Simulation summary

Compound; Space group; System; Functional; Remark; Result; experiment
Sn4GeSeTe4; R3m; (11-20) surface, 6.5 Å film; r2SCAN; -; electron affinity 4.14 eV; -
graphite (C); P63/mmc; sheet, 3 layers; r2SCAN+rVV10; doubtful; work function 4.33 eV; C (graphene monolayer, P63/mmc): work function = 4.47 eV (monolayer, UPS)
moganite (SiO2); C2/c; (0 0 1) slab, 3.4 Å slab; AM05; doubtful: it includes the strain energy of another functional's geometry; surface energy 0.89 J/m2; SiO2 (phase not stated): mean surface energy = 0.287 J/m²
monoclinic TiHfO4; C2/m; -; r2SCAN+D3(BJ)-ATM; doubtful: it includes the strain energy of another functional's geometry; energy of formation -3.51 eV/atom; TiHfO4 (orthorhombic alpha-PbO2 type, disordered, Pbcn): formation enthalpy = -2034 kJ/mol, or -3.513 eV/atom (powder, 298 K, oxide-melt solution calorimetry with tabulated oxide enthalpies)
1T-NbS2; P-3m1; point defect Vac_Nb^{0}, +1% biaxial strain in the (0001) plane, 27-atom supercell; GFN1-xTB (tight binding); doubtful: it relaxed to a cell whose proportions differ from the given one's by over 8%; density of states within about 0.4 eV of the Fermi level 1.079 states/eV per atom; -
CoAgAs4; P21/c; -; PET-OMat-S (machine-learned potential); without LO-TO splitting; top optical phonon 270 cm-1; -
hexagonal MoWSe2Te2; P-6m2; point defect Vac_W^{0}, 24-atom supercell, referenced to the pure elements; PBE; doubtful: it includes the strain energy of another functional's geometry; defect formation energy 4.29 eV; -
tetragonal AlCuCo; I4mm; (1 0 0) slab, 4.3 Å slab; r2SCAN; -; density of states within about 0.2 eV of the Fermi level 1.075 states/eV per atom; -